According to SevenNet-l3i5 (machine-learned potential), the La-Sc compound LaSc4 (space group I4/mmm) (+1.2% [001] uniaxial strain) (remark: without LO-TO splitting) has a maximum zone-center phonon frequency (no LO-TO splitting) of 174 cm⁻¹.

According to HSE06, beta-PdCu (remark: without LO-TO splitting) has a maximum zone-center phonon frequency (no LO-TO splitting) of 208 cm⁻¹.

According to PBEsol, ordered Ba0.5Sr0.25Ca0.25Se (space group P2/m) has a volume of 31.2 Å³/atom.

According to r²SCAN, ordered Cs0.5Rb0.5Al0.5Ga0.5S2 (space group C2) has a density ρ of 3.049 g cm⁻³, an average nearest-neighbour interatomic distance of 2.601 Å, a lattice parameter a of 7.466 Å, a b lattice parameter of 12.06 Å, a c-axis lattice parameter of 5.821 Å and a β (conventional cell) of 112.9 degrees.

According to r²SCAN, D022 VPd3 (space group I4/mmm) (+1% (001) biaxial strain) has a lattice parameter a of 3.894 Å, a c-axis lattice parameter of 7.701 Å, a density ρ of 10.53 g cm⁻³, an average nearest-neighbour interatomic distance of 2.738 Å, a shortest V–neighbor distance in the first coordination shell of 2.738 Å and a longest V–neighbour distance in the first coordination sphere of 2.753 Å. Experiment gives unstrained VPd3 (I4/mmm) a = 3.847, c = 7.753 Å (diffraction).

According to rVV10, AsP (space group P-3m1) has a volume of 23.9 Å³/atom.

At the MS-PBEl level, GaBP2 (space group P3m1) (+2% [1-100] uniaxial strain) (remark: doubtful: the cell may not be fully relaxed) shows a theoretical minimum direct energy gap of 1.273 eV.

At the PET-MAD-S 1.6 (machine-learned potential) level, the yttrium lutetium vanadium selenide YLuV2Se8 (space group I-4) (biaxially strained by +1.5% in the (001) plane, cell otherwise fixed) shows a strain energy per atom of 5.271 meV/atom and a mean in-plane stress (negative in compression) of 2.214 GPa.

According to G0W0+BSE, Rb2SF4Cl2 (space group I4/m) has a binding energy of the lowest Q = 0 exciton of 1.369 eV, a photon energy of the first optically allowed exciton resonance of 3.250 eV and a refractive index at 589 nm including excitonic effects of 1.747.

At the r²SCAN level, Ga2Al2P3N (space group R3m) shows a ΔEf of -0.54 eV atom⁻¹.

According to HSE12s, the Co-Pt compound CoPt3 (space group C2/m) (+3.6% (001) biaxial strain) has a mean density of states in a window of roughly ±0.2 eV centred on EF of 0.418 states/eV per atom, a spin polarization P close to the Fermi level of -31.12 %, a maximum local spin moment of 2.652 μ_B, a strain energy per atom of 34.79 meV/atom and a mean in-plane stress (negative in compression) of 9.893 GPa. Experiment gives unstrained CoPt3 (L1_2 ordered, Pm-3m) an ordered moment of 1.64 μB (for Co, bulk, chemically ordered, polarized neutron scattering).

According to LDA, the Mo-Ni compound MoNi3 (space group Pm-3n) has a theoretical bandgap of 0.00 eV.